Calculated properties

NiPd4Pt2 (I4/mmm) by r2SCAN -> atomic volume 14.5 Å^3/atom
InTi6O4N4 (P2_1/m) by r2SCAN -> atomic volume 12.3 Å^3/atom
tapiolite FeTa2O6 by r2SCAN+U -> atomic volume 11.6 Å^3/atom [measured: volume 11.52 Å³/atom (diffraction)]
Mg14Sb9 (R-3m) by r2SCAN+rVV10 -> atomic volume 31.0 Å^3/atom